Simulation summary

Experimentally, V2Ca3O8 (R3c) has an optical gap of 3.5 eV (fundamental absorption boundary, optical absorption). PBEsol gives V₂Ca₃O₈ [C2/m, no. 12] a calculated E_gap of 3.39 eV.

Experimentally, PtGe (Pnma) has a band gap of 0 eV (B31, a metal, no gap). HSE03 predicts that MnP-type PtGe [Pnma, no. 62] has a calculated E_gap of 0.00 eV.

HSE06 predicts that the (11-20) surface plane of RhNaSe₂ [R-3m, no. 166] (9.4 Å film) has a calculated E_gap of 0.53 eV.

In experiments on bulk GeTe (R3m), the optical gap is 0.8 eV (crystalline, approximate absorption edge, probably Burstein-shifted above the true gap). HISS predicts that the (001) surface plane of GeTe [P4/m, no. 83] (9.9 Å film) has a calculated E_gap of 1.40 eV.

LDA gives Au₂AgCuO₄ [P2₁/m, no. 11] a calculated E_gap of 0.00 eV.

r2SCAN predicts that a (100) film of Nb2In5 (about 10 Å thick, with Ga for the outermost In) has a calculated E_gap of 0.00 eV.

r2SCAN gives the (100) surface plane of FeRuTi₆ [I4/mmm, no. 139] (10.6 Å film) a calculated E_gap of 0.00 eV.

HSE06 predicts that the (0001) surface of PdAu8Zn6 [R-3] (10.6 Å film) has a calculated E_gap of 0.00 eV.

As measured, WNiO4 (P2/c) has an optical gap of 3.0 eV (from a Tauc plot that assumes an indirect gap, at room temperature, by optical absorption, on a platelet of compacted powder). HSE06 gives the (010) surface plane of wolframite WNiO₄ (5.6 Å film) (remark: not the ground state) a calculated E_gap of 4.12 eV.

HSE06 gives the (100) surface plane of ScSr₂O₃Cl [P4/nmm, no. 129] (8.1 Å film) a calculated E_gap of 4.46 eV.

r²SCAN+SOC gives Ba3Al2Sn2 [Immm] a calculated E_gap of 0.00 eV.

HSE06 predicts that the (001) surface plane of CdPb₂S₃ [Cmcm, no. 63] (11.7 Å film) has a calculated E_gap of 1.87 eV.

TASK gives the (100) surface plane of SnZrO₄ [I-4m2, no. 119] (9.9 Å film) a calculated E_gap of 3.86 eV.

HSE06 predicts that a (100) film of CaPd2InGa (about 9 Å thick (on the ordered crystal's own axes)) has a calculated E_gap of 0.00 eV.

HSE03 gives Ga₂FeY₈ [C2/m, no. 12] a calculated E_gap of 0.00 eV.

MS0 predicts that Pt₄VTa₃ [Fmm2, no. 42] has a calculated E_gap of 0.00 eV.

HSE06 gives RhZrMg₂ [P4mm, no. 99] a calculated E_gap of 0.00 eV.

r²SCAN+rVV10+SOC gives ZnCdS₂ [Pmn2₁, no. 31] a calculated E_gap of 1.90 eV.

HSE06 predicts that Al₂Ag₂Co [R3m, no. 160] has a calculated E_gap of 0.00 eV.

GW (G₀W₀@r²SCAN) predicts that a sheet of GeBiTe3 [P-31m] (3 layers) has a calculated E_gap of 1.25 eV.

In the lab, CuSr2O3 (Immm) shows an optical gap of 1.5 eV (roughly, the absorption edge, at an unstated temperature). HSE12 predicts that CuSr₂O₃ [Immm, no. 71] (remark: doubtful: the cells may be in different spin or electronic states, so their differences needn't come from the stated change) has a calculated E_gap of 0.00 eV.

r2SCAN gives the (100) surface plane of Cu₇Ag [I4/mmm, no. 139] (3.7 Å film) a calculated E_gap of 0.00 eV.

HSE12s+SOC predicts that the (110) surface plane of AuK₅Cl₄ [C2/m, no. 12] (12.6 Å film) has a calculated E_gap of 3.73 eV.

WC predicts that the (11-20) surface plane of NiAs-type TiSe (10.1 Å film) has a calculated E_gap of 0.00 eV.

HSE06 gives Hg2Zn3Se3STe [Pm] a calculated E_gap of 0.68 eV.

TPSSh gives MgBe3Cd2Se6 [P1] a calculated E_gap of 2.87 eV.

HISS predicts that the (010) surface plane of LuRb₃F₆ [C2/m, no. 12] (6.6 Å film) has a calculated E_gap of 7.95 eV.

HSE06 predicts that the (010) surface of Cu2SiSeTe2 [Cmc21] (3.5 Å film) has a calculated E_gap of 2.02 eV.

Measurements on Y2S3 (monoclinic, P21/m) find a band gap of 2.58 eV. HSE06 gives Y2S3 [Pnma] a calculated E_gap of 1.43 eV.

As measured, bulk InLiS2 (Pna21) has a band gap of 3.56 eV (298 K). HSE06 predicts that the (100) surface plane of orthorhombic InLiS₂ (6.9 Å film) has a calculated E_gap of 2.90 eV.

PBEsol gives the (11-20) surface plane of Ni₂TiHfSi₂ [R3m, no. 160] (4.0 Å film) (remark: doubtful: the gap is so narrow that the bands may be crossed or inverted) a calculated E_gap of 0.13 eV.

HISS predicts that the (110) surface plane of In₂Mg₄N [I4₁/amd, no. 141] (6.2 Å film) has a calculated E_gap of 0.00 eV.